tetragonal NbRuSr2O6 (100) surface (I4/m), film thickness 5.6 Å
functional: PBEsol
highest spin moment of any atom: 0.468 μB

cubic perovskite potassium trifluoromanganate (Pm-3m)
functional: PBEsol
highest spin moment of any atom: 4.468 μB
measured: ordered moment 5 μB (perovskite, for Mn)

monoclinic ZnMnCl4 (C2/m)
functional: B3LYP
highest spin moment of any atom: 4.471 μB

rhombohedral neodymium aluminum oxide
functional: PBEsol
highest spin moment of any atom: 2.833 μB

α-quartz germanium(IV) oxide (P3221), neutral vacancy on the germanium sublattice, simulation box of 27 atoms
functional: PBEsol
remark: doubtful
highest spin moment of any atom: 0.829 μB

trigonal Ga2ScN3 (P3m1), neutral vacancy on the gallium sublattice (site 2 of 4), simulation box of 48 atoms
functional: HSEsol
highest spin moment of any atom: 0.611 μB

rhombohedral divanadium trioxide
functional: AM05
highest spin moment of any atom: 1.036 μB
measured: ordered moment 1.2 μB (for V)

monoclinic VAlZr6Hf4N12 (C2)
functional: HSE06
highest spin moment of any atom: 1.932 μB

monoclinic Fe3MnLi4As4O16 (Pm)
functional: HSE06
remark: not the ground state
highest spin moment of any atom: 4.609 μB

monoclinic HgMnSe2 (Cm)
functional: PBE
highest spin moment of any atom: 4.103 μB

β-titanous chloride, neutral vacancy on the titanium sublattice, simulation box of 24 atoms
functional: LDA
highest spin moment of any atom: 0.000 μB

orthorhombic CdMgS2O8 (Amm2), nitrogen incorporated on the oxygen sublattice (site 2 of 4), x_N = 12.5%
functional: r²SCAN
remark: doubtful
highest spin moment of any atom: 0.568 μB

rhombohedral manganese selenophosphate (MnPSe3) (R-3), 2D slab, 2 layers thick
functional: r²SCAN+rVV10
remark: not the ground state
highest spin moment of any atom: 4.364 μB

tetragonal MoV2WO10 (P-4), 2D slab, 1L
functional: vdW-DF-C09
highest spin moment of any atom: 0.885 μB

orthorhombic FeMg3F8 (Cmmm)
functional: PBE
highest spin moment of any atom: 3.845 μB

CoCrS2Br2, 2D slab
functional: PBE
highest spin moment of any atom: 2.623 μB
mixing energy relative to isostructural CrSBr and CoSBr sheets: 33.83 meV per atom

hexagonal ordered Ge1.5Si1.5N4 (P-6), carbon incorporated on the nitrogen sublattice (next to 3 Si), substituted fraction x = 1/16
functional: PBEsol
highest spin moment of any atom: 0.353 μB

orthorhombic InY2N3 (Immm), neutral vacancy on the yttrium sublattice, simulation box of 30 atoms
functional: PBE
highest spin moment of any atom: 0.212 μB

H4MnO2Br2 (C2/m)
functional: TPSS
highest spin moment of any atom: 4.466 μB

rutile-type manganous fluoride (001) surface, film thickness 9.9 Å
functional: HSE03
remark: not the ground state
highest spin moment of any atom: 4.661 μB

MnBi2S4 (R-3m), sheet, 1 layer
functional: WC
highest spin moment of any atom: 4.352 μB

NaAuF4 (I4/mcm), neutral F vacancy, 24-atom cell
functional: PBEsol
highest spin moment of any atom: 0.618 μB

monoclinic MnTi2Ca2O8 (110) surface (C2/m), film thickness 15.6 Å
functional: B3LYP
highest spin moment of any atom: 2.557 μB

cubic BiPtGd (F-43m)
functional: PBE
highest spin moment of any atom: 6.951 μB
measured: ordered moment 7.6 μB (half-Heusler (MgAgAs type), for Gd, 0 K, neutron powder diffraction)

trigonal trilithium hexafluoroferrate (Li3FeF6) (P-31m)
functional: PBE+U
highest spin moment of any atom: 4.274 μB

Mg3Zn2O5 (R-3m), neutral Mg vacancy (site 1 of 2), 40-atom cell
functional: PBE+D3(BJ)
highest spin moment of any atom: 0.001 μB

schafarzikite-type NiSb2O4
functional: LDA
remark: not the ground state
highest spin moment of any atom: 1.512 μB

CdMgW2O8 (P2), neutral Mg-on-W antisite (4-fold site), 24-atom cell
functional: PBE
remark: doubtful
highest spin moment of any atom: 0.743 μB

trigonal Mo2MnMgN4 (P-3m1)
functional: HSE03
highest spin moment of any atom: 3.751 μB

hexagonal chromium disilicide (CrSi2) (P6422), neutral vacancy on the silicon sublattice, simulation box of 27 atoms
functional: LDA
highest spin moment of any atom: 0.527 μB

tetragonal gallium mononitride (GaN) (I-4m2), germanium incorporated on the nitrogen sublattice, biaxial ε∥ = -2.4% on (001), doping level 1/16
functional: r²SCAN
highest spin moment of any atom: 0.140 μB

rhombohedral caesium manganese chloride (CsMnCl3) (R3m)
functional: PBEsol
highest spin moment of any atom: 4.364 μB